{"compound": "Rb2PdBr4", "space_group": "I4/mmm, No. 139", "method": "SCAN", "cell volume per atom [Å³ per atom]": 37.1}
{"compound": "YAlN2", "space_group": "P3m1", "method": "MGGAC", "calculated min. direct gap [eV]": 3.244}
{"compound": "AgHS", "space_group": "Aem2, No. 39", "system": "(100) plane strained biaxially by +1.5%", "method": "LC-ωPBE", "calculated min. direct gap [eV]": 8.743}
{"compound": "HfZr3F8", "space_group": "R3m", "method": "rVV10", "bulk modulus K [GPa]": 57}
{"compound": "CaGa2SiP2N2", "space_group": "Fmm2, No. 42", "method": "DFT (PBEsol)", "cell volume per atom [Å³ per atom]": 15.9}
{"compound": "HfGeSe4", "space_group": "I41/a, No. 88", "method": "DFT (PBEsol)", "remark": "without LO-TO splitting", "top zone-centre optical mode [cm⁻¹]": 248}
{"compound": "ScInCdAl", "space_group": "Pmmm", "method": "hybrid DFT (HSE06)", "remark": "doubtful", "⟨v_F⟩ [10⁵ m/s]": 9.167}
{"compound": "NiPdZn2As2", "space_group": "P-4m2, No. 115", "system": "[100] axis strained by +1.5%, remaining dimensions unchanged", "method": "hybrid DFT (HSE06)", "calculated band-gap energy [eV]": 0.00}
{"compound": "ordered AlP0.875As0.125", "space_group": "F-43m, No. 216", "method": "HISS", "calculated band-gap energy [eV]": 2.44}
{"compound": "Pd3Hf", "space_group": "Pm-3m, No. 221", "method": "DFT (r2SCAN)", "cell volume per atom [Å³ per atom]": 15.7, "measured": "Pd3Hf (P63/mmc): volume 15.57 Å³/atom (diffraction)"}
{"compound": "Ti3AlC", "space_group": "Pm-3m", "method": "DFT (r2SCAN)", "cell volume per atom [Å³ per atom]": 14.5}
{"compound": "Al2SiGeTe6", "space_group": "Cm, No. 8", "method": "DFT (r2SCAN)", "m_e* [m₀]": 0.44}